Computed values

compound & space group & case & theory & average volume per atom [Å³/atom] & measured \\
\hline
Hf$_{3}$NbO$_{8}$ & Cmmm, #65 & -1% uniaxial strain along [001] & PBEsol & 10.5 & - \\
NaAgTlAlS$_{4}$ & I$\bar{4}$, #82 & - & r2SCAN & 24.3 & - \\
SrMg$_{2}$Hg$_{6}$ & Immm, #71 & - & PBEsol & 23.8 & - \\
scheelite GdNbO$_{4}$ & - & +2.4% biaxial strain in the (001) plane & CHGNet 0.3.0 (machine-learned potential) & 13.6 & - \\
Ti$_{6}$CrSb$_{2}$ & Amm2, #38 & +2% uniaxial strain along [001] & PBEsol & 17.2 & - \\
Y3Ga2PbGe & Cm & - & PET-OMAD-S (machine-learned potential) & 23.1 & - \\
Pb$_{2}$Hg$_{2}$STe$_{3}$ & P3m1, #156 & - & MACE-MPA-0+D3(BJ) (machine-learned potential) & 37.3 & - \\
Nb7Co6 & R-3m & at 8 GPa & r2SCAN & 13.6 & - \\
C$_{4}$H$_{9}$NS$_{3}$ & P2$_{1}$2$_{1}$2$_{1}$, #19 & - & r2SCAN+D3(BJ) & 11.9 & - \\
PdNiAu$_{6}$ & I4/mmm, #139 & +2% biaxial strain in the (001) plane & PBEsol & 15.9 & - \\
CaLiSb$_{2}$ & I4/mmm, #139 & - & PBEsol & 24.5 & - \\
BaVO$_{2}$H & P4/mmm, #123 & - & PBEsol & 12.1 & - \\
minium (Pb$_{3}$O$_{4}$) & - & -2.4% uniaxial strain along [110] & PBEsol & 18.3 & unstrained Pb3O4 (P42/mbc): volume = 18.20 Å³/atom (293 K, diffraction) \\
Zr$_{7}$Te & Fm$\bar{3}$m, #225 & - & PBEsol & 21.7 & - \\
La$_{2}$Fe$_{2}$O$_{3}$S$_{2}$ & I4/mmm, #139 & -1.2% uniaxial strain along [110] & r2SCAN & 16.1 & - \\
Bi$_{8}$Te$_{3}$ & R$\bar{3}$m, #166 & at 8 GPa & PBEsol & 29.8 & - \\
C5H5NO3S & P21/c & - & MACE-MPA-0+D3(BJ) (machine-learned potential) & 10.3 & volume = 10.26 Å³/atom (298 K, diffraction) \\
CaCuAs & I4$_{1}$md, #109 & - & PET-MAD-S 1.6 (machine-learned potential) & 20.2 & - \\
ScPt$_{5}$ & P6/mmm, #191 & - & vdW-DF-cx & 17.5 & - \\
SrMg2O3 & Immm & - & MACE-MPA-0 (machine-learned potential) & 12.6 & - \\
NbWPt6 & P4/mmm & - & MACE-MPA-0 (machine-learned potential) & 15.9 & - \\
AgZnGaS$_{3}$ & Cm, #8 & -2% biaxial strain in the (001) plane & PBEsol & 20.0 & - \\
thortveitite-type In$_{2}$Ge$_{2}$O$_{7}$ & C2/m, #12 & -2.4% biaxial strain in the (100) plane & vdW-DF-cx & 12.9 & unstrained In2Ge2O7 (C2/m): volume = 12.73 Å³/atom (300 K, diffraction) \\
W & - & - & LDA & 15.4 & volume = 15.85 Å³/atom (diffraction) \\
VCuAl & P4/nmm, #129 & -1% biaxial strain in the (100) plane & BEEF-vdW & 13.5 & - \\
Pd$_{4}$Cd$_{5}$ & C2/m, #12 & - & r2SCAN & 17.5 & - \\
Hg$_{5}$ZnSe$_{3}$Te$_{3}$ & P3m1, #156 & - & PET-MAD-S 1.6 (machine-learned potential) & 31.4 & - \\
Ni$_{2}$Cu$_{2}$Al$_{3}$ & I4mm, #107 & -1.2% biaxial strain in the (001) plane & PBEsol & 12.0 & - \\
C$_{13}$H$_{16}$Ru & P$\bar{1}$, #2 & at 4 GPa & r2SCAN+D3(BJ) & 7.0 & C13H16Ru (P-1) at ambient pressure: volume = 8.54 Å³/atom (100 K, diffraction) \\
A15 V$_{3}$Ir & - & - & r2SCAN & 13.5 & volume = 13.70 Å³/atom (diffraction) \\
MnRhNiAl & Pmmm, #47 & - & r2SCAN & 12.9 & - \\
CuAu-ordered CuInS2 & P-4m2 & -0.8% biaxial strain in the (001) plane & rMS-RPBEl & 21.6 & unstrained CuInS2 (I-42d): volume = 21.04 Å³/atom (diffraction) \\